Computed values

MgZnSe2 (P3m1), (0001) plane strained biaxially by -0.5% by DFT (PBEsol) → calculated E_g^dir 1.591 eV
CsAu (Pm-3m), (110) plane strained biaxially by +2.4% by DFT (PBE) → calculated E_g^dir 1.391 eV
rock-salt AgBr (Fm-3m), at 6 GPa by r2SCAN meta-GGA → calculated E_g^dir 3.657 eV; vs experiment: AgBr (phase not stated) at ambient pressure: smallest direct gap = 4.44 eV (4.2 K, exciton peak plus binding energy, optical absorption)
LiI (Cmcm), on the lattice of InI by HSE06@PBE → calculated E_g^dir 3.759 eV; vs experiment: unstrained LiI (Fm-3m): band gap = 5.9 eV
ZnO (F-43m), +2% strain along [001], no Poisson relaxation by DFT (PBEsol) → calculated E_g^dir 0.572 eV; vs experiment: unstrained ZnO (zinc blende, F-43m): band gap = 3.27 eV
YScN2 (P-4m2), in the YGaN2 lattice by PBE0 → calculated E_g^dir 3.881 eV
antifluorite Na2Te, (001) plane strained biaxially by -2.4% by PBE0@PBE → calculated E_g^dir 3.583 eV
rhombohedral LaOF by HSE06@PBE → calculated E_g^dir 6.583 eV
tetragonal PdO by HSE06 hybrid DFT → calculated E_g^dir 0.929 eV; vs experiment: band gap = 1.0 eV
matlockite-type BaFCl (P4/nmm), under an applied pressure of 1.5 GPa by HSE06@PBE → calculated E_g^dir 6.773 eV
CsO (P63/mmc) by HSE06@PBE → calculated E_g^dir 3.940 eV
cristobalite-type BPO4 (I-4), +3% biaxial strain in the (100) plane by HSE06@PBE → calculated E_g^dir 9.155 eV
LiYS2 (R-3m) by HSE06@PBE → calculated E_g^dir 4.048 eV
zircon-type ZrSiO4, under an applied pressure of 20 GPa by WC → calculated E_g^dir 5.351 eV
Mg2Si (Fm-3m) by HSE03 → calculated E_g^dir 2.424 eV; vs experiment: smallest direct gap = 2.17 eV (roughly, at 77 K, by reflectivity)
ScAl2N3 (P3m1), +3% uniaxial strain along [0001], other dimensions held by PBE+D2 → calculated E_g^dir 3.070 eV
GeSi3 (P3m1) by HSE06 hybrid DFT → calculated E_g^dir 1.402 eV
cubic BAs, (001) plane strained biaxially by +3% by SCAN → calculated E_g^dir 3.058 eV; vs experiment: unstrained BAs (zinc blende, F-43m): smallest direct gap = 4.12 eV (300 K, spectroscopic ellipsometry)
zinc blende BP, -1% uniaxial deformation along [111] by TPSS → calculated E_g^dir 3.425 eV; vs experiment: BP (F-43m): smallest direct gap = 4.25 eV (film, photo- and electroreflectance)
antifluorite Rb2S, under an applied pressure of 2 GPa by r2SCAN+rVV10 → calculated E_g^dir 2.988 eV
AlBPSb (P3m1), +2.4% uniaxial strain along [0001] by GW (G₀W₀@PBE) → calculated E_g^dir 1.938 eV
sphalerite-type CdTe, -3% uniaxial deformation along [111] by GW (G₀W₀@PBE) → calculated E_g^dir 1.278 eV; vs experiment: unstrained CdTe (cubic, F-43m): band gap = 1.45 eV
zinc blende GaP (F-43m), (001) plane strained biaxially by -1% by DFT-LDA → calculated E_g^dir 1.719 eV; vs experiment: unstrained GaP (zincblende, F-43m): smallest direct gap = 2.89 eV (0 K)
2H-Si, +1.5% uniaxial deformation along [11-20] by HSE06 hybrid DFT → calculated E_g^dir 1.518 eV; vs experiment: unstrained Si (Fd-3m): smallest direct gap = 3.4 eV (298 K, at Γ)